1. Sn3Ge4Te7 in C2/m, -1.5% biaxial strain parallel to (010): r2SCAN energy difference ΔE with respect to the unstrained lattice 4.707 meV per atom, mean in-plane normal stress in the tension-positive convention -1.711 GPa
2. RbAu3Se2 in P-3m1: r2SCAN mean atomic volume 30 A^3/atom; vs experiment: volume = 28.17 Å³/atom (diffraction)
3. VMo2CrN4 in P-6m2: MACE-MPA-0 (machine-learned potential) mean atomic volume 9 A^3/atom
4. WReS4 in P-6m2, at 3 GPa: LDA magnetic moment per atom 0.0 Bohr magnetons per atom
5. ZrSi5C6 in P3m1: GFN1-xTB (tight binding) lowest ω_opt(Γ) (< 0 if imaginary) 42.07 cm-1
6. wurtzite AlSb: PBE elastic stiffness c13 23.03 GPa, elastic stiffness c33 105.1 GPa, elastic stiffness c44 23.17 GPa
7. gamma-Si3N4 in Fd-3m: HSE06@PBE computed energy gap 4.7 eV; vs experiment: band gap = 4.8 eV (cubic spinel, powder, soft X-ray absorption and emission spectroscopy)
8. PtNiAl3 in P3m1, +1% biaxial strain parallel to (0001): PBEsol D(E) averaged from about 0.2 eV below to about 0.2 eV above EF 0.217 states/eV per atom